formula & space group & case & functional & remark & atomic volume [Å^3/atom] & measured \\
\hline
Co6SnTeSe & I4mm, #107 & FM spin arrangement & DFT-PBEsol & - & 14 & - \\
VWAl & P3m1, #156 & - & DFT (LDA) & - & 14 & - \\
Ca2ZnO3 & Immm, #71 & - & r2SCAN+D3(BJ) & - & 12 & - \\
ScHfIrCo & F-43m & -2% biaxial strain in the (110) plane & DFT-PBEsol & - & 16 & - \\
BaPbCl & R-3m & - & vdW-DF3-opt1 & - & 34 & - \\
Mn3Co2Ni7 & Pmmm & -0.75% uniaxial strain along [100] & MEAM (force field) & - & 11 & - \\
RuO4 & C2/c, #15 & - & rev-vdW-DF2 & - & 15 & - \\
SrCa2In4O9 & R32, #155 & - & MACE-MPA-0+D3(BJ) (machine-learned potential) & - & 14 & - \\
Au5Ag4Sb & P3m1 & - & PET-OMat-S (machine-learned potential) & - & 21 & - \\
low-temperature monoclinic BaBiO3 & P2_1/c, #14 & biaxially strained by +2% in the (001) plane & PET-OMAD-S (machine-learned potential) & - & 17 & unstrained BaBiO3 (P21/c): volume 16.36 Å³/atom (diffraction) \\
CrCdO6I & P-31c, #163 & - & DFT-PBEsol & - & 12 & - \\
IrIn4 & Im-3m & - & PET-OMat-S (machine-learned potential) & - & 25 & - \\
C7H6ClNO2 & P-1, #2 & 4.5 GPa & r2SCAN+D3(BJ) & - & 9 & C7H6ClNO2 (P-1) at ambient pressure: volume 10.99 Å³/atom (293 K, diffraction) \\
Y2SnC & P6_3/mmc, #194 & uniaxial strain ∥ [11-20]: -2.4% & PET-OMat-S (machine-learned potential) & - & 22 & - \\
LaSn2BiO6 & R-3, #148 & - & DFT-r2SCAN & - & 17 & - \\
SrPbTe2 & P4/mmm, #123 & - & DFT-r2SCAN & - & 36 & - \\
CdHg2S2Se & R3m, #160 & biaxially strained by -0.75% in the (0001) plane & DFT-PBEsol & - & 26 & - \\
MnReB8 & P2/m & - & PET-OMat-S (machine-learned potential) & - & 8 & - \\
SnGe4O5 & C2/m & - & DFT-PBEsol & - & 14 & - \\
SrNi3B & Imma, #74 & - & DFT-PBEsol & - & 14 & - \\
TaPt3Se6Te2 & P3m1 & - & rev-vdW-DF2 & - & 23 & - \\
Nb2SnTe6 & C2/m, #12 & - & rev-vdW-DF2 & - & 27 & - \\
K2PtF6 & P-3m1, #164 & - & DFT-PBEsol & - & 15 & volume 14.81 Å³/atom (diffraction) \\
PuSb & P4/mmm, #123 & - & DFT-PBEsol & - & 25 & PuSb (Fm-3m): volume 30.15 Å³/atom (diffraction) \\
ZrCu2Sn & P6_3/mmc, #194 & - & DFT-r2SCAN & - & 17 & - \\
CrS & P6_3/mmc, #194 & - & vdW-DF-cx & not the ground state & 14 & volume 14.81 Å³/atom (diffraction) \\
MgCN2 & R-3m, #166 & - & DFT-HSE06 & - & 11 & - \\
AlBN2 & P-4m2, #115 & biaxially strained by +3% in the (110) plane & DFT (LDA) & - & 8 & - \\
cubic perovskite BaNbO3 & Pm-3m, #221 & - & DFT-PBEsol & - & 13 & volume 13.18 Å³/atom (diffraction) \\
Ag2Sn3 & P6_3/mmc, #194 & - & PET-OMAD-S (machine-learned potential) & - & 24 & - \\
Nb6AlAu & Pm-3, #200 & - & DFT-r2SCAN & - & 18 & - \\
YGe3 & Cmcm, #63 & 4 GPa & DFT-r2SCAN & - & 20 & - \\